Task: estimate the revTPSS result for MgP2Rb4 (R-3m) (remark: doubtful: it includes the strain energy of another functional's geometry).
Answer: heat of formation -0.3 eV atom⁻¹

Q: What does r2SCAN+D4 give for AlRbS2 (C2/c)?
A: The effective mass of electrons is 0.34 m₀.

Task: estimate the DFT (LDA) result for ordered GeS0.5Te1.5 (Cm) (keeping the Si2STe3 lattice).
Answer: near-Fermi-level density of states (DOS, window half-width ≈ 0.2 eV) 0.441 states/eV per atom

Q: What does MS-B86bl give for Al3Ga2N3P2 (R3m) (7.5 GPa)?
A: The V/N is 14 Å^3/atom.

Q: What does DFT (r2SCAN) give for Ti5W (Cmmm) (remark: doubtful: it includes the strain energy of another functional's geometry)?
A: The heat of formation is 0.1 eV atom⁻¹.

Q: What does DFT-PBEsol give for F3Na (R-3m) (remark: doubtful: the cell is unstable against strain in DFT)?
A: The elastic modulus C11 is 29.93 GPa, the elastic modulus C12 is 40.38 GPa, the elastic modulus C13 is 18.31 GPa, the elastic modulus C33 is 98.14 GPa and the elastic modulus C44 is 15.49 GPa.

Task: estimate the vdW-DF result for TaAgPtZn (I-4m2).
Answer: V/N 17 Å^3/atom

Task: estimate the DFT (r2SCAN) result for BaSrMgMoO6 (F-43m).
Answer: V/N 13 Å^3/atom

Task: estimate the hybrid DFT (HSE06) result for Ba4Cu (Pm-3m) (keeping the Ba4Pt lattice).
Answer: theoretical electronic band gap 0.0 eV

Task: estimate the r2SCAN+rVV10 result for C3Mo2Ta2 (R3m).
Answer: V/N 12 Å^3/atom

Q: What does DFT (r2SCAN) give for lead metavanadate (P-31m) (remark: without LO-TO splitting)?
A: The ω_max(Γ) is 743 cm^-1.

Q: What does TM give for ordered Cs0.5Rb0.5LaO2 (P-6m2)?
A: The effective mass of electrons is 0.63 m₀.

Q: What does HSE06+D3(BJ) give for 1T-palladium diselenide (P-3m1) (2 GPa)?
A: The minimum optical phonon frequency ω_min at the Γ point (imaginary modes negative) is 122.4 cm^-1.

Q: What does hybrid DFT (HSE06) give for BaCd3O4 (Cmmm)?
A: The maximum phonon frequency at Γ (simulation cell) is 553.5 cm^-1.

Task: estimate the DFT-PBEsol result for magnesium telluride (F-43m).
Answer: Poisson's ratio (Voigt–Reuss–Hill average) 0.355, polycrystalline longitudinal sound velocity 3.705 km/s, v_t (polycrystal) 1.759 km/s and Θ_D (elastic) 183.0 K

Q: What does DFT-PBEsol give for AlMn2Si (P4/mmm)?
A: The heat of formation is -0.4 eV atom⁻¹.

Q: What does DFT-PBEsol give for AuCuHf (P4/nmm)?
A: The heat of formation is -0.3 eV atom⁻¹.

Task: estimate the HSE06+BSE result for ordered Hf0.5Ti0.5SiO4 (I-4m2).
Answer: exciton binding energy (lowest direct state) 0.645 eV, lowest bright exciton energy 3.872 eV and BSE refractive index at 589 nm 2.192

Q: What does r2SCAN+D3(BJ)-ATM give for BrH2La (R-3m) (1.5 GPa)?
A: The V/N is 18 Å^3/atom.

Q: What does hybrid DFT (HSE06) give for AuClRb2 (P4/mmm)?
A: The theoretical smallest direct gap is 2.973 eV.

Task: estimate the r2SCAN+rVV10 result for Br2H3IS3Th3 (Cm) (remark: doubtful).
Answer: effective mass of electrons 1.38 m₀

Task: estimate the PET-OMAD-S (machine-learned potential) result for ordered AlAs0.5Sb0.5 (P-4m2).
Answer: Hill shear modulus 32.60 GPa, modulus of elasticity (Hill average) 82.31 GPa, elastic modulus C11 107.4 GPa, elastic modulus C12 23.25 GPa, elastic modulus C13 43.15 GPa and elastic modulus C33 86.15 GPa

Q: What does DFT-PBEsol give for AlBaGaSe4 (Ama2) (-1.5% [001] uniaxial strain) (remark: without LO-TO splitting)?
A: The ω_max(Γ) is 388 cm^-1.

Q: What does optB88-vdW give for silver (Fm-3m) ((111) in-plane biaxial strain of +3%)?
A: The V/N is 18 Å^3/atom.
In the lab, unstrained Ag (Fm-3m) shows a volume of 17.06 Å³/atom (diffraction).